Simulation summary

AgInBr$_2$ in P$\bar{3}$m1, (0001) biaxial strain, ε = +4.5%
functional: r2SCAN meta-GGA
theoretical smallest direct gap: 1.867 eV

Li$_2$PtC$_2$ in P$\bar{3}$m1, -0.5% [11$\bar{2}$0] uniaxial strain
functional: LAK
theoretical smallest direct gap: 0.433 eV

NaCl-type lithium iodide, 2 GPa
functional: GW (G0W0@PBE)
theoretical smallest direct gap: 6.354 eV
experiment: LiI (Fm-3m) at ambient pressure: band gap = 5.9 eV

Zn2SeTe in P3m1
functional: DFT (PBEsol)
theoretical smallest direct gap: 0.350 eV
experiment: ZnSe0.5Te0.5 (alloy, F-43m): band gap = 2.3 eV

gallium selenide, sheet, isotropic in-plane strain of +0.8%
functional: DFT (PBEsol)
theoretical smallest direct gap: 2.024 eV

cubic gallium arsenide, (001) biaxial strain, ε = -2.4%
functional: PBE+D2
theoretical smallest direct gap: 0.713 eV
experiment: unstrained GaAs (sphalerite, F-43m): band gap = 1.42 eV (298 K)

BaPbSn$_2$O$_6$ in P4/mmm, ε = +1.6% along [110], all other strain components zero
functional: HSE06@PBE
theoretical smallest direct gap: 3.304 eV

La2YTaO7 in Cmmm, at 7.5 GPa
functional: HSE06@PBE
theoretical smallest direct gap: 4.707 eV

InGaSe$_2$ in R3m
functional: HSE06@PBE
theoretical smallest direct gap: 0.966 eV

Nb2O5 in Pbam
functional: DFT (PBEsol)
theoretical smallest direct gap: 2.523 eV
experiment: Nb2O5 (orthorhombic T-phase, Pbam): band gap = 3.42 eV (powder, UV-vis spectroscopy)

SbNbC$_2$, sheet, in-plane uniaxial ε = +1.2%, ⊥ shortest lattice translation
functional: HSE06@PBE
theoretical smallest direct gap: 2.280 eV

AlCu$_2$InO$_4$ in P$\bar{3}$m1
functional: HSE06 hybrid DFT
theoretical smallest direct gap: 3.195 eV

Li$_2$Nb$_4$O$_{11}$ in C2/m, 12 GPa
functional: HSE06 hybrid DFT
theoretical smallest direct gap: 3.991 eV

Cd$_5$S$_3$SeTe in Imm2, 4 GPa
functional: HSE06+D3(BJ)
theoretical smallest direct gap: 1.520 eV

wurtzite cadmium oxide
functional: HSE06 hybrid DFT
theoretical smallest direct gap: 1.118 eV
experiment: CdO (Fm-3m): smallest direct gap = 2.26 eV (polycrystal, optical, degenerate n-type, annealed at 900 C, Burstein shifted, photocurrent spectroscopy)

GaAl5P3As3 in P3m1, -1% biaxial strain in the (0001) plane
functional: PBE0@PBE
theoretical smallest direct gap: 3.159 eV

LaPbAlTiO$_6$ in P4$_2$/mmc
functional: PBEsol+U
theoretical smallest direct gap: 2.503 eV

Rb$_2$Pd$_3$Te$_4$ in Fddd
functional: HSE06 hybrid DFT
theoretical smallest direct gap: 1.357 eV

Ge$_2$N$_2$O in Imm2
functional: DFT (PBE)
theoretical smallest direct gap: 2.847 eV

wurtzite silicon carbide
functional: GW (G0W0@PBE)
theoretical smallest direct gap: 4.942 eV
experiment: SiC (cubic, F-43m): smallest direct gap = 6.0 eV (300 K)

Sc$_2$InN$_3$ in I4/mmm
functional: HSE03
theoretical smallest direct gap: 1.444 eV

ordered ZnTe<sub>0.25</sub>S<sub>0.25</sub>Se<sub>0.5</sub> in P3m1, (0001) plane strained biaxially by -2%
functional: DFT-LDA
theoretical smallest direct gap: 0.209 eV

rocksalt calcium sulfide in Fm$\bar{3}$m
functional: revPBE
theoretical smallest direct gap: 3.310 eV
experiment: smallest direct gap = 5.34 eV (NaCl structure, 2 K, at X)

anatase-type tin dioxide in I4$_1$/amd
functional: PBE+U
theoretical smallest direct gap: 1.957 eV
experiment: SnO2 (P42/mnm): band gap = 3.6 eV (n-type)

Ga$_3$AlO$_6$ in Cm, 9 GPa
functional: PBE0@PBE
theoretical smallest direct gap: 5.641 eV
experiment: Al0.5Ga1.5O3 (alloy, monoclinic beta, C2/m): band gap = 5.15 eV (film, XPS energy loss onset)

silica in I$\bar{4}$, (110) biaxial strain, ε = -0.75%
functional: HSE06@PBE
theoretical smallest direct gap: 7.488 eV
experiment: unstrained SiO2 (P42/mnm): optical gap = 8.75 eV (single crystal, 290 K, optical absorption threshold)

monoclinic silver carbonate
functional: HSE06@PBE
theoretical smallest direct gap: 2.627 eV

ZrSi$_2$O$_6$ in C2
functional: HSE06 hybrid DFT
theoretical smallest direct gap: 7.215 eV

thallium arsenic selenide in R3m
functional: PBE0@PBE
theoretical smallest direct gap: 1.903 eV
experiment: band gap = 1.3 eV

Li$_2$TaNbO$_6$ in Fm$\bar{3}$m, 10 GPa
functional: r2SCAN meta-GGA
theoretical smallest direct gap: 2.540 eV

rubidium trisulfide in Cmc2$_1$
functional: DFT (PBE)
theoretical smallest direct gap: 1.414 eV

magnesium antimonide in P$\bar{3}$m1, (11$\bar{2}$0) biaxial strain, ε = -0.5%
functional: DFT-LDA
remark: doubtful: the gap is so narrow that the bands may be crossed or inverted
theoretical smallest direct gap: 0.981 eV